How well do first-principles methods describe C5H7I3N2 (P-1)?

Volume. Calculations give 15.72 Å³/atom with r²SCAN+rVV10. Experiment gives 15.87 Å³/atom (100 K, diffraction).